DFT results

[r2SCAN meta-GGA] I2P4S5 in P1, No. 1: volume per atom = 33.7 Å^3/atom
[HSE06 hybrid DFT] AlLiO2 in Fd-3m, No. 227: volume per atom = 7.9 Å^3/atom [experiment: AlLiO2 (P41212): volume 10.52 Å³/atom (diffraction)]
[r2SCAN meta-GGA] Sc2Si2Zr in P4/mbm, No. 127: volume per atom = 19.2 Å^3/atom
[r2SCAN meta-GGA] AgCuGdI5 in Cc, No. 9: volume per atom = 37.0 Å^3/atom
[r2SCAN meta-GGA] Pb2Pd3S2 in C2/c, No. 15: volume per atom = 20.8 Å^3/atom
[r²SCAN+U+rVV10] CoLi3O4 in P2/c, No. 13: volume per atom = 8.0 Å^3/atom
[GGA-PBE] Ge3Nd2Zn6 in P-62m, No. 189: volume per atom = 19.0 Å^3/atom [experiment: volume 18.75 Å³/atom (diffraction)]
[r2SCAN meta-GGA] MnNiP in F-43m, No. 216: volume per atom = 13.4 Å^3/atom
[r2SCAN meta-GGA] NiO2 in Pnnm, No. 58: volume per atom = 8.5 Å^3/atom
[r2SCAN meta-GGA] PdZrF6 in R-3: volume per atom = 15.5 Å^3/atom
[r2SCAN meta-GGA] Cu4LaZn2 in I4/mmm, No. 139: volume per atom = 15.3 Å^3/atom
[r²SCAN+rVV10] K2O12STi6 in C2/m, No. 12: volume per atom = 14.2 Å^3/atom
[r²SCAN+rVV10] BrCl4Cs2Sb in Cm, No. 8: volume per atom = 35.1 Å^3/atom
[GGA-PBE] SbTi2 in Cmce, No. 64: volume per atom = 19.1 Å^3/atom
[r2SCAN meta-GGA] Al4Mn3Rh in P4/mmm, No. 123: volume per atom = 13.7 Å^3/atom
[r2SCAN meta-GGA] LaHfCo6B4 in Pmmm: volume per atom = 10.8 Å^3/atom
[r2SCAN meta-GGA] FeNiP2 in Pmc21, No. 26: volume per atom = 11.5 Å^3/atom
[r2SCAN meta-GGA] Be2CoO3 in Cmc21, No. 36: volume per atom = 8.2 Å^3/atom
[r2SCAN meta-GGA] AgBaO5Ru in Imma, No. 74: volume per atom = 14.2 Å^3/atom
[r2SCAN meta-GGA] Mo3Na5S8 in R3m, No. 160: volume per atom = 18.1 Å^3/atom
[r2SCAN meta-GGA] AsF3Li6 in P4/nmm, No. 129: volume per atom = 12.0 Å^3/atom
[r2SCAN meta-GGA] Sr2AuIn7 in P4mm: volume per atom = 27.6 Å^3/atom
[r²SCAN+D4] C4Cl6N2 in P2/m, No. 10: volume per atom = 26.1 Å^3/atom
[r2SCAN meta-GGA] ZrIr2Sn2Sb in P3m1: volume per atom = 21.3 Å^3/atom
[r²SCAN+U] MnAs2O6 in P-31m: volume per atom = 10.5 Å^3/atom
[r2SCAN meta-GGA] Li3BO3 in R3c: volume per atom = 8.4 Å^3/atom [experiment: Li3BO3 (P21/c): volume 8.74 Å³/atom (diffraction)]
[rev-vdW-DF2] F3RbSn in R3m, No. 160: volume per atom = 21.0 Å^3/atom [experiment: F3RbSn (P21/c): volume 20.64 Å³/atom (296 K, diffraction)]
[r2SCAN meta-GGA] As2Rh4SnSr in P4/mmm, No. 123, no spin: volume per atom = 18.7 Å^3/atom
[r²SCAN+rVV10] Nd4O5(O2)2 in C2/m: volume per atom = 14.7 Å^3/atom
[r2SCAN meta-GGA] NbRhSn half-Heusler: volume per atom = 19.5 Å^3/atom [experiment: volume 19.21 Å³/atom (diffraction)]
[r2SCAN meta-GGA] Bi2HfMgO6 in R3, No. 146: volume per atom = 13.5 Å^3/atom
[r2SCAN meta-GGA] NiO4Y2 in I4/mmm, No. 139: volume per atom = 11.9 Å^3/atom